Computed values

L21 Co₂TiSi | rev-vdW-DF2 | magnetic moment: 0.50 μB/atom [observed: saturation moment per atom 0.49 μB (L2_1 Heusler, 5 K, SQUID magnetometry)]
bcc vanadium | optB86b-vdW | spin moment of V: 0.00 μB
dicalcium cuprate (Immm) | PBE+D3 | volume: 12.4 Å³/atom [observed: volume 12.56 Å³/atom (diffraction)]
Fe2GeO4 (Fd-3m) | DFT-PBE | formation energy: -1.23 eV/atom
rubidium iron molybdate (P-3m1) | optB86b-vdW (remark: without LO-TO splitting) | highest zone-center phonon: 931 cm-1
rutile zinc difluoride | MS2 | formation energy: -2.22 eV/atom [observed: formation enthalpy -2.641 eV/atom (298 K, fluorine bomb calorimetry)]
cubic Laves phase NbCr₂ | revPBE+D3 | magnetic moment: 0.00 μB/atom
NaCl-type barium sulphide | HSE06+D3 | computed least direct gap: 3.16 eV [observed: smallest direct gap 3.94 eV (NaCl structure, 2 K, at X)]